Calculated properties

At the r²SCAN+rVV10 level, cinnabar-type mercury selenide (temperature: 300) shows a lattice thermal conductivity along the most conductive direction at 300 K (BTE, r2SCAN) of 0.78 W/(m·K), an average lattice thermal conductivity κ_L at 300 K without isotope scattering (Boltzmann transport equation, r2SCAN) of 0.63 W/(m·K), a Γ_4ph/Γ_total of heat-carrying phonons at 300 K (r2SCAN, BTE) of 27.0 %, a Λ at κ_cum/κ_L = 0.5 (r2SCAN phonon BTE, 300 K) of 11.0 nm, a lattice contribution to the thermal conductivity along a at 300 K (Boltzmann transport, r2SCAN functional) of 0.54 W/(m·K) and a lattice thermal conductivity along the b axis at 300 K (BTE, r2SCAN) of 0.54 W/(m·K). In experiments on HgSe (F-43m), the thermal conductivity is 1 W/(m K) (300 K). According to r²SCAN+rVV10, NaPbLaTe3 in Imm2 (temperature: 300) has a lattice thermal conductivity along the most conductive direction at 300 K (BTE, r2SCAN) of 2.32 W/(m·K), an average lattice thermal conductivity κ_L at 300 K without isotope scattering (Boltzmann transport equation, r2SCAN) of 1.48 W/(m·K), a Γ_4ph/Γ_total of heat-carrying phonons at 300 K (r2SCAN, BTE) of 14.5 %, a Λ at κ_cum/κ_L = 0.5 (r2SCAN phonon BTE, 300 K) of 18.6 nm, a lattice contribution to the thermal conductivity along a at 300 K (Boltzmann transport, r2SCAN functional) of 1.23 W/(m·K) and a lattice thermal conductivity along the b axis at 300 K (BTE, r2SCAN) of 2.32 W/(m·K). According to r²SCAN+rVV10, Re4TlRb2CsTe10 in R3, #146 (temperature: 300) has a lattice thermal conductivity along the most conductive direction at 300 K (BTE, r2SCAN) of 0.16 W/(m·K), an average lattice thermal conductivity κ_L at 300 K without isotope scattering (Boltzmann transport equation, r2SCAN) of 0.16 W/(m·K), a Γ_4ph/Γ_total of heat-carrying phonons at 300 K (r2SCAN, BTE) of 24.0 %, a Λ at κ_cum/κ_L = 0.5 (r2SCAN phonon BTE, 300 K) of 10.5 nm, a lattice contribution to the thermal conductivity along a at 300 K (Boltzmann transport, r2SCAN functional) of 0.16 W/(m·K) and a lattice thermal conductivity along the b axis at 300 K (BTE, r2SCAN) of 0.16 W/(m·K). At the r2SCAN meta-GGA level, ScTlSe2 in P6_3/mmc, #194 (temperature: 300) shows a lattice thermal conductivity along the most conductive direction at 300 K (BTE, r2SCAN) of 1.91 W/(m·K), an average lattice thermal conductivity κ_L at 300 K without isotope scattering (Boltzmann transport equation, r2SCAN) of 1.63 W/(m·K), a Γ_4ph/Γ_total of heat-carrying phonons at 300 K (r2SCAN, BTE) of 21.0 %, a Λ at κ_cum/κ_L = 0.5 (r2SCAN phonon BTE, 300 K) of 4.8 nm, a lattice contribution to the thermal conductivity along a at 300 K (Boltzmann transport, r2SCAN functional) of 1.91 W/(m·K) and a lattice thermal conductivity along the b axis at 300 K (BTE, r2SCAN) of 1.91 W/(m·K). According to r2SCAN meta-GGA, Al2ZnGeN4 in I-42m, #121 (temperature: 300) has a lattice thermal conductivity along the most conductive direction at 300 K (BTE, r2SCAN) of 83.01 W/(m·K), an average lattice thermal conductivity κ_L at 300 K without isotope scattering (Boltzmann transport equation, r2SCAN) of 88.20 W/(m·K), a Γ_4ph/Γ_total of heat-carrying phonons at 300 K (r2SCAN, BTE) of 2.6 %, a Λ at κ_cum/κ_L = 0.5 (r2SCAN phonon BTE, 300 K) of 335.8 nm, a lattice contribution to the thermal conductivity along a at 300 K (Boltzmann transport, r2SCAN functional) of 83.01 W/(m·K) and a lattice thermal conductivity along the b axis at 300 K (BTE, r2SCAN) of 83.01 W/(m·K). At the r2SCAN meta-GGA level, ordered Cd0.5Zn0.5Sb in P2_1/c, #14 shows a lattice thermal conductivity along the most conductive direction at 300 K (BTE, r2SCAN) of 1.33 W/(m·K), an average lattice thermal conductivity κ_L at 300 K without isotope scattering (Boltzmann transport equation, r2SCAN) of 1.17 W/(m·K), a Γ_4ph/Γ_total of heat-carrying phonons at 300 K (r2SCAN, BTE) of 12.0 %, a Λ at κ_cum/κ_L = 0.5 (r2SCAN phonon BTE, 300 K) of 66.1 nm, a lattice contribution to the thermal conductivity along a at 300 K (Boltzmann transport, r2SCAN functional) of 1.31 W/(m·K) and a lattice thermal conductivity along the b axis at 300 K (BTE, r2SCAN) of 1.00 W/(m·K). At the r2SCAN meta-GGA level, Cu2BeTiSe4 in P-42m (temperature: 300) shows a lattice thermal conductivity along the most conductive direction at 300 K (BTE, r2SCAN) of 7.13 W/(m·K), an average lattice thermal conductivity κ_L at 300 K without isotope scattering (Boltzmann transport equation, r2SCAN) of 6.15 W/(m·K), a Γ_4ph/Γ_total of heat-carrying phonons at 300 K (r2SCAN, BTE) of 10.3 %, a Λ at κ_cum/κ_L = 0.5 (r2SCAN phonon BTE, 300 K) of 73.8 nm, a lattice contribution to the thermal conductivity along a at 300 K (Boltzmann transport, r2SCAN functional) of 5.42 W/(m·K) and a lattice thermal conductivity along the b axis at 300 K (BTE, r2SCAN) of 5.42 W/(m·K). At the r2SCAN meta-GGA level, Cs2ZrBi2 in Ibam (temperature: 300) shows a lattice thermal conductivity along the most conductive direction at 300 K (BTE, r2SCAN) of 1.06 W/(m·K), an average lattice thermal conductivity κ_L at 300 K without isotope scattering (Boltzmann transport equation, r2SCAN) of 0.54 W/(m·K), a Γ_4ph/Γ_total of heat-carrying phonons at 300 K (r2SCAN, BTE) of 21.8 %, a Λ at κ_cum/κ_L = 0.5 (r2SCAN phonon BTE, 300 K) of 9.3 nm, a lattice contribution to the thermal conductivity along a at 300 K (Boltzmann transport, r2SCAN functional) of 0.30 W/(m·K) and a lattice thermal conductivity along the b axis at 300 K (BTE, r2SCAN) of 0.23 W/(m·K). According to r2SCAN meta-GGA, CsAsTeO6 in P312 (temperature: 300) has a lattice thermal conductivity along the most conductive direction at 300 K (BTE, r2SCAN) of 8.72 W/(m·K), an average lattice thermal conductivity κ_L at 300 K without isotope scattering (Boltzmann transport equation, r2SCAN) of 6.29 W/(m·K), a Γ_4ph/Γ_total of heat-carrying phonons at 300 K (r2SCAN, BTE) of 8.7 %, a Λ at κ_cum/κ_L = 0.5 (r2SCAN phonon BTE, 300 K) of 19.1 nm, a lattice contribution to the thermal conductivity along a at 300 K (Boltzmann transport, r2SCAN functional) of 8.72 W/(m·K) and a lattice thermal conductivity along the b axis at 300 K (BTE, r2SCAN) of 8.72 W/(m·K). According to r²SCAN+rVV10, ZnSb2 in P4_12_12, #92 (temperature: 300) has a lattice thermal conductivity along the most conductive direction at 300 K (BTE, r2SCAN) of 6.89 W/(m·K), an average lattice thermal conductivity κ_L at 300 K without isotope scattering (Boltzmann transport equation, r2SCAN) of 6.37 W/(m·K), a Γ_4ph/Γ_total of heat-carrying phonons at 300 K (r2SCAN, BTE) of 8.8 %, a Λ at κ_cum/κ_L = 0.5 (r2SCAN phonon BTE, 300 K) of 191.3 nm, a lattice contribution to the thermal conductivity along a at 300 K (Boltzmann transport, r2SCAN functional) of 6.89 W/(m·K) and a lattice thermal conductivity along the b axis at 300 K (BTE, r2SCAN) of 6.89 W/(m·K). At the r2SCAN meta-GGA level, WAl6O12 in R-3, #148 shows a lattice thermal conductivity along the most conductive direction at 300 K (BTE, r2SCAN) of 14.86 W/(m·K). At the r2SCAN meta-GGA level, Mg2Ge3O8 in C2/m, #12 (temperature: 300) shows a lattice thermal conductivity along the most conductive direction at 300 K (BTE, r2SCAN) of 24.53 W/(m·K), an average lattice thermal conductivity κ_L at 300 K without isotope scattering (Boltzmann transport equation, r2SCAN) of 19.52 W/(m·K), a Γ_4ph/Γ_total of heat-carrying phonons at 300 K (r2SCAN, BTE) of 3.0 %, a Λ at κ_cum/κ_L = 0.5 (r2SCAN phonon BTE, 300 K) of 83.3 nm, a lattice contribution to the thermal conductivity along a at 300 K (Boltzmann transport, r2SCAN functional) of 14.41 W/(m·K) and a lattice thermal conductivity along the b axis at 300 K (BTE, r2SCAN) of 18.52 W/(m·K). At the r2SCAN meta-GGA level, NaAg2Be4Al3O10 in R-3m (temperature: 300) shows a lattice thermal conductivity along the most conductive direction at 300 K (BTE, r2SCAN) of 52.47 W/(m·K), an average lattice thermal conductivity κ_L at 300 K without isotope scattering (Boltzmann transport equation, r2SCAN) of 40.17 W/(m·K), a Γ_4ph/Γ_total of heat-carrying phonons at 300 K (r2SCAN, BTE) of 7.5 %, a Λ at κ_cum/κ_L = 0.5 (r2SCAN phonon BTE, 300 K) of 27.5 nm, a lattice contribution to the thermal conductivity along a at 300 K (Boltzmann transport, r2SCAN functional) of 52.47 W/(m·K) and a lattice thermal conductivity along the b axis at 300 K (BTE, r2SCAN) of 52.47 W/(m·K). According to r²SCAN+D4, 2H-molybdenum disulfide in P6_3/mmc, #194 (temperature: 300) has a lattice thermal conductivity along the most conductive direction at 300 K (BTE, r2SCAN) of 100.66 W/(m·K), an average lattice thermal conductivity κ_L at 300 K without isotope scattering (Boltzmann transport equation, r2SCAN) of 81.59 W/(m·K), a Γ_4ph/Γ_total of heat-carrying phonons at 300 K (r2SCAN, BTE) of 1.8 %, a Λ at κ_cum/κ_L = 0.5 (r2SCAN phonon BTE, 300 K) of 157.5 nm, a lattice contribution to the thermal conductivity along a at 300 K (Boltzmann transport, r2SCAN functional) of 100.66 W/(m·K) and a lattice thermal conductivity along the b axis at 300 K (BTE, r2SCAN) of 100.66 W/(m·K). Measurements on MoS2 (P63/mmc) find a thermal conductivity of 110 W/(m K) (in the basal plane, 295 K, time-resolved magneto-optic Kerr effect). At the r²SCAN+rVV10 level, SnBe7Te8 in P3m1, #156 (temperature: 300) shows a lattice thermal conductivity along the most conductive direction at 300 K (BTE, r2SCAN) of 15.97 W/(m·K), an average lattice thermal conductivity κ_L at 300 K without isotope scattering (Boltzmann transport equation, r2SCAN) of 13.94 W/(m·K), a Γ_4ph/Γ_total of heat-carrying phonons at 300 K (r2SCAN, BTE) of 10.0 %, a Λ at κ_cum/κ_L = 0.5 (r2SCAN phonon BTE, 300 K) of 49.4 nm, a lattice contribution to the thermal conductivity along a at 300 K (Boltzmann transport, r2SCAN functional) of 15.97 W/(m·K) and a lattice thermal conductivity along the b axis at 300 K (BTE, r2SCAN) of 15.97 W/(m·K). At the r²SCAN+rVV10 level, VCu3SeS3 in Pmn2_1, #31 shows a lattice thermal conductivity along the most conductive direction at 300 K (BTE, r2SCAN) of 3.86 W/(m·K) and a lattice thermal conductivity relative to bulk for a grain size of 50 nm at 300 K (dispersion-corrected r2SCAN) of 44 %. At the r²SCAN+rVV10 level, ordered CdTe0.25Se0.75 in P-43m, #215 (temperature: 300) shows a lattice thermal conductivity along the most conductive direction at 300 K (BTE, r2SCAN) of 3.85 W/(m·K), an average lattice thermal conductivity κ_L at 300 K without isotope scattering (Boltzmann transport equation, r2SCAN) of 3.88 W/(m·K), a Γ_4ph/Γ_total of heat-carrying phonons at 300 K (r2SCAN, BTE) of 32.3 %, a Λ at κ_cum/κ_L = 0.5 (r2SCAN phonon BTE, 300 K) of 79.0 nm, a lattice contribution to the thermal conductivity along a at 300 K (Boltzmann transport, r2SCAN functional) of 3.85 W/(m·K) and a lattice thermal conductivity along the b axis at 300 K (BTE, r2SCAN) of 3.85 W/(m·K). According to r²SCAN+rVV10, AgLaSrTe3 in Pnma, #62 (temperature: 300) has a lattice thermal conductivity along the most conductive direction at 300 K (BTE, r2SCAN) of 1.47 W/(m·K), an average lattice thermal conductivity κ_L at 300 K without isotope scattering (Boltzmann transport equation, r2SCAN) of 1.05 W/(m·K), a Γ_4ph/Γ_total of heat-carrying phonons at 300 K (r2SCAN, BTE) of 9.0 %, a Λ at κ_cum/κ_L = 0.5 (r2SCAN phonon BTE, 300 K) of 17.5 nm, a lattice contribution to the thermal conductivity along a at 300 K (Boltzmann transport, r2SCAN functional) of 0.94 W/(m·K) and a lattice thermal conductivity along the b axis at 300 K (BTE, r2SCAN) of 1.47 W/(m·K). According to r2SCAN meta-GGA, tetraindium triselenide in Pnnm, #58 (temperature: 300) has a lattice thermal conductivity along the most conductive direction at 300 K (BTE, r2SCAN) of 1.08 W/(m·K), an average lattice thermal conductivity κ_L at 300 K without isotope scattering (Boltzmann transport equation, r2SCAN) of 0.74 W/(m·K), a Γ_4ph/Γ_total of heat-carrying phonons at 300 K (r2SCAN, BTE) of 16.5 %, a Λ at κ_cum/κ_L = 0.5 (r2SCAN phonon BTE, 300 K) of 27.8 nm, a lattice contribution to the thermal conductivity along a at 300 K (Boltzmann transport, r2SCAN functional) of 0.41 W/(m·K) and a lattice thermal conductivity along the b axis at 300 K (BTE, r2SCAN) of 0.70 W/(m·K). Experimentally, it has a thermal conductivity of 1 W/(m K) (polycrystal, 298 K, spark plasma sintered, micron-sized grains). At the r²SCAN+rVV10 level, PtPbS3 in Pnma, #62 (temperature: 300) shows a lattice thermal conductivity along the most conductive direction at 300 K (BTE, r2SCAN) of 8.24 W/(m·K), an average lattice thermal conductivity κ_L at 300 K without isotope scattering (Boltzmann transport equation, r2SCAN) of 3.80 W/(m·K), a Γ_4ph/Γ_total of heat-carrying phonons at 300 K (r2SCAN, BTE) of 11.0 %, a Λ at κ_cum/κ_L = 0.5 (r2SCAN phonon BTE, 300 K) of 16.8 nm, a lattice contribution to the thermal conductivity along a at 300 K (Boltzmann transport, r2SCAN functional) of 1.76 W/(m·K) and a lattice thermal conductivity along the b axis at 300 K (BTE, r2SCAN) of 8.24 W/(m·K). At the r2SCAN meta-GGA level, Al4Co2O9 in P-3c1, #165 (temperature: 300) shows a lattice thermal conductivity along the most conductive direction at 300 K (BTE, r2SCAN) of 29.57 W/(m·K), an average lattice thermal conductivity κ_L at 300 K without isotope scattering (Boltzmann transport equation, r2SCAN) of 29.37 W/(m·K), a Γ_4ph/Γ_total of heat-carrying phonons at 300 K (r2SCAN, BTE) of 1.8 %, a Λ at κ_cum/κ_L = 0.5 (r2SCAN phonon BTE, 300 K) of 85.1 nm, a lattice contribution to the thermal conductivity along a at 300 K (Boltzmann transport, r2SCAN functional) of 29.57 W/(m·K) and a lattice thermal conductivity along the b axis at 300 K (BTE, r2SCAN) of 29.57 W/(m·K). According to r2SCAN meta-GGA, HgZnTe2 in P-4m2 has a lattice thermal conductivity along the most conductive direction at 300 K (BTE, r2SCAN) of 1.84 W/(m·K). At the r2SCAN meta-GGA level, wurtsalt ZrZnN2 (temperature: 300) shows a lattice thermal conductivity along the most conductive direction at 300 K (BTE, r2SCAN) of 8.81 W/(m·K), an average lattice thermal conductivity κ_L at 300 K without isotope scattering (Boltzmann transport equation, r2SCAN) of 8.43 W/(m·K), a Γ_4ph/Γ_total of heat-carrying phonons at 300 K (r2SCAN, BTE) of 9.4 %, a Λ at κ_cum/κ_L = 0.5 (r2SCAN phonon BTE, 300 K) of 21.1 nm, a lattice contribution to the thermal conductivity along a at 300 K (Boltzmann transport, r2SCAN functional) of 8.81 W/(m·K) and a lattice thermal conductivity along the b axis at 300 K (BTE, r2SCAN) of 8.81 W/(m·K). According to r²SCAN+rVV10, SnMgAsP in I2_12_12_1, #24 has a lattice thermal conductivity along the most conductive direction at 300 K (BTE, r2SCAN) of 13.16 W/(m·K).